Calculated properties

Task: estimate the HSE06+D3(BJ)-ATM result for orthorhombic Ga₃AlN₃Sb (space group Pmm2, no. 25).
Answer: calculated energy gap 0.0 eV

Q: What does MACE-MPA-0 (machine-learned potential) give for orthorhombic BaCaZr₂O₆ (space group Pmm2, no. 25)?
A: The compression modulus is 129 GPa.

Q: What does optB88-vdW give for rhombohedral InAlN₂ (space group R-3m, no. 166) (+1% biaxial strain in the (0001) plane)?
A: The strain energy is 3.019 meV per atom and the mean biaxial stress (tension positive) is 4.331 GPa.

Q: What does r²SCAN give for Na2ZnHfO4 (space group C2/m)?
A: The cell volume per atom is 12 A^3/atom.

Task: estimate the HSE06@PBE result for SnSi5C6 (space group P3m1) (-1.2% biaxial strain in the (0001) plane).
Answer: calculated lowest direct bandgap 3.369 eV

Task: estimate the PBEsol+D3(BJ) result for tetragonal CaZnSn₂ (space group P4/mmm, no. 123).
Answer: electronic density of states near the Fermi level (within about 0.2 eV) 0.478 states/eV per atom

Task: estimate the PET-OMat-S (machine-learned potential) result for cubic WO₃ (tungstia) (space group Pm-3m, no. 221) (-0.8% biaxial strain in the (110) plane).
Answer: strain energy 2.417 meV per atom and mean biaxial stress (tension positive) -3.429 GPa

Task: estimate the PBE result for hexagonal Ta₂NbN₃ (space group P-6, no. 174) (on the lattice of Ta2VN3).
Answer: electronic density of states near the Fermi level (within about 0.2 eV) 0.091 states/eV per atom

Task: estimate the PET-OMat-S (machine-learned potential) result for cubic LaO (lanthanum monoxide) (space group Fm-3m, no. 225) (on the lattice of CeO) (remark: without LO-TO splitting).
Answer: highest-frequency Γ mode without LO–TO splitting 372 1/cm

Task: estimate the RPBE result for tetragonal HfWS₈ (space group P422, no. 89).
Answer: electronic density of states near the Fermi level (within about 0.2 eV) 0.313 states/eV per atom

Q: What does PBE give for NaLaSbI (space group P4/mmm)?
A: The cell volume per atom is 35 A^3/atom.

Q: What does PBEsol give for hexagonal CaCuP (space group P6₃/mmc, no. 194) (-0.75% biaxial strain in the (0001) plane)?
A: The cell volume per atom is 18 A^3/atom.

Q: What does PBEsol give for LuNi5 (space group P6/mmm) (+2.4% biaxial strain in the (11-20) plane)?
A: The cell volume per atom is 13 A^3/atom.
Measurements on unstrained LuNi5 (P6/mmm) find a volume of 13.39 Å³/atom (diffraction).

Task: estimate the optB86b-vdW result for monoclinic ZrSiC₂ (space group Cm, no. 8) (at 3 GPa) (remark: doubtful: the gap is so narrow that the bands may be inverted).
Answer: harmonic average of the effective mass of holes over crystal directions 1.674 m₀

Task: estimate the SevenNet-0 (machine-learned potential) result for monoclinic Ti₅Cr₂N₇ (space group C2/m, no. 12) (C2/m order with 38% unlike pairs).
Answer: compression modulus 236 GPa

Q: What does PBE give for tetragonal Cu₂GaInS₄ (space group I-4, no. 82)?
A: The crystal density is 4.454 g/cm^3, the average nearest-neighbor distance ⟨dNN⟩ is 2.345 Å, the a-axis length is 5.471 Å, the length of lattice vector c is 10.96 Å and the average In-site bond length (4 nearest neighbors) is 2.506 Å.